Compound; Space group; System; expt.; Method; Remark; Result
zinc-blende ZnSe; F-43m; -2.4% biaxial strain in the (001) plane; unstrained ZnSe (F-43m): band gap = 2.58 eV (298 K); GW (G0W0@PBE); -; calculated Eg^dir 2.401 eV
rock-salt barium monoselenide; -; -0.5% biaxial strain in the (001) plane; -; GGA-PBEsol; -; "polycrystalline longitudinal sound velocity 3.765 km s⁻¹; transverse sound velocity vt of the polycrystalline aggregate 2.122 km s⁻¹; ΘD (elastic) 214.9 K"
Ba4SO3; Pm-3m; -; -; GGA-PBEsol; doubtful: the cell and its end members may not have kept one structure; BaS–BaO mixing energy (Fm-3m endmembers as reference) 193.1 meV/atom
Ga₂BP₃; P3m1, #156; -; -; PET-MAD-S 1.6 (machine-learned potential); -; "elastic stiffness coefficient c44 62.64 GPa; ν_VRH 0.224; calculated Vickers hardness (empirical relation) 10.22 GPa; polycrystalline longitudinal sound velocity 6.982 km s⁻¹; transverse sound velocity vt of the polycrystalline aggregate 4.162 km s⁻¹; ΘD (elastic) 531.0 K"
YNiSb; F-43m; +3.6% biaxial strain in the (001) plane; -; GGA-PBE; doubtful: the gap is so narrow that the bands may be crossed or inverted; calculated bandgap energy 0.07 eV
K₃AgBr₄; Pm-3m, #221; -; -; GGA-PBEsol; -; volume 31.3 Å^3/atom
sodium antimony hexafluoride; Fm-3m, #225; at 6 GPa; NaSbF6 (Fm-3m) at ambient pressure: volume = 17.13 Å³/atom (diffraction); r²SCAN; -; volume 15.5 Å^3/atom
ordered Sn₀.₅Ge₀.₅S₀.₅Se₀.₅; R3m, #160; -1.5% biaxial strain in the (0001) plane; -; RPBE; -; calculated Eg^dir 0.629 eV
GaB₂N₂P; I-4m2, #119; -; -; DFT-LDA; -; wavenumber of the lowest-lying optical phonon at the Brillouin zone centre (negative if imaginary) 227.9 cm^-1
cubic dirubidium telluride; -; -; -; r²SCAN; -; volume 52.1 Å^3/atom
ordered BeSe₀.₂₅S₀.₇₅; P-43m, #215; -; -; PET-OMAD-S (machine-learned potential); -; compression modulus 88 GPa
disilicon dinitride oxide; Cmc2₁, #36; -; -; r²SCAN; -; calculated Eg^dir 5.606 eV